Hf3Cu8 (Pnma): theory against experiment

### Volume
| source | value | notes |
|---|---|---|
| r2SCAN meta-GGA | 14.04 Å³/atom | calculated |
| lab | 14.31 Å³/atom | diffraction |